Computed values

formula, space group, case, theory, theoretical smallest valence-to-conduction band gap at the same k-point [eV], lab value
ordered Si0.25Ge0.75, P-4m2, -, DFT-r2SCAN, 0.894, -
InSeBr, Pnma, -, PBE0@PBE, 2.648, -
orthorhombic tridymite (SiO2), C222_1, "+1% strain along [100], no Poisson relaxation", PBE0@PBE, 8.107, "unstrained SiO2 (P42/mnm): optical gap 8.75 eV (single crystal, 290 K, optical absorption threshold)"
ZnIn2Te4, I-4, "+1.6% biaxial strain in the (001) plane, other dimensions held", PBE+D3, 0.832, unstrained ZnIn2Te4 (I-4): smallest direct gap 1.87 eV (reflectivity)